| crystal | space group | system | functional | computed smallest direct gap [eV] | experimental value |
|---|---|---|---|---|---|
| macedonite (PbTiO3) | - | ε_biax = +2% in the (001) plane, all other strains zero | RPBE | 2.245 | - |
| InGaAl2N4 | P3m1 | +1% axial strain in the [1-100] direction | GLLB-SC | 2.373 | - |
| TiSiN2O | Cc | biaxially strained by +1.2% in the (010) plane | B3LYP | 4.048 | - |
| PbCd2SSe2 | P-3m1 | +2.4% biaxial strain in the (0001) plane | PBE0@PBE | 1.867 | - |
| InAlPSb | Pmm2 | +2.4% [001] uniaxial strain, lateral dimensions fixed | PBEsol+D3(BJ) | 0.318 | - |
| ZnSnO3 | R32 | -2.4% biaxial strain in the (0001) plane | GLLB-SC | 2.857 | unstrained ZnSnO3 (R-3): optical gap = 3.7 eV (at an unstated temperature, by optical absorption) |
| ordered AlSe0.75S0.25 | P3m1 | biaxially strained by -0.8% in the (0001) plane | HSE06@PBE | 3.135 | - |
| Sr2ZnN2 | I4/mmm | - | HSE06@PBE | 1.764 | - |